DFT results

formula, symmetry, method, remark, formation energy per atom [eV/atom], observed
YScCu4, #12, PET-OMat-S (machine-learned potential), -, -0.21, -
InAl4N3As2, #160, vdW-DF2, -, -0.58, -
Si3As4, #227, OFR2, -, 0.15, -
LiCo2IO6, #146, r2SCAN, -, -1.02, -
V2PdN, #194, PBEsol, -, -0.85, -
Y2IrRh, #225, PET-OMat-S (machine-learned potential), -, -0.85, -
Al2Ga2PAsSb2, Amm2, PBEsol, -, -0.22, -
In2Al2N3P, #25, HSE06, -, -0.45, -
SrTa2O6, #123, SevenNet-l3i5 (machine-learned potential), -, -3.00, -
PdPtSi2, #26, r2SCAN, -, -0.60, -
ZnLa2, #15, HSE06, doubtful: it includes the strain energy of another functional's geometry, -0.10, -
ordered Hg0.75Mg0.25Se, #160, PET-OMat-S (machine-learned potential), -, -0.45, -
RbIn2, #74, HSE06, -, -0.13, -
AuPbAs, #156, RPA@r2SCAN, -, -0.02, -
BaAg2SiSe4, #23, LDA, -, -0.75, -
VWSi2C4, #156, PBEsol, -, 0.08, -
Ir2CuPtAl4, #21, LDA, -, -0.79, -
La2Mn2O3Se2, #139, r2SCAN, -, -2.55, -
Ba3Bi2O5Se, #123, SevenNet-0 (machine-learned potential), -, -1.89, -
TiPt5P, #123, HSE06, -, -0.83, -
spinel CdAl2O4, -, LDA, -, -2.73, "formation enthalpy = -1917 kJ/mol, or -2.838 eV/atom (298 K, Kubaschewski's thermochemical tables)"
CaMnBr6, #5, rVV10, -, -1.40, -
PbCd4SeTe4, #160, rev-vdW-DF2, -, -0.44, -
ScRuGa, #189, MS0, -, -0.68, -
ordered Sr0.5Ba0.5O, #141, SOGGA11, -, -2.07, -
VAl, #11, r2SCAN+rVV10+SOC, -, -0.28, -
Cu2HgSnSe2STe, Cm, PET-MAD-S 1.6 (machine-learned potential), -, -0.31, -
BaCdBiH, #156, HSE06, -, -0.63, -
Sc3Pt2In, #123, r2SCAN, -, -1.07, -
BaAl3Si, #107, r2SCAN, -, -0.28, -
InGa2Sb3, #12, PET-OMAD-S (machine-learned potential), -, -0.02, -
BeCdHgS3, #8, PET-OMAD-S+D3(BJ) (machine-learned potential), -, -0.66, -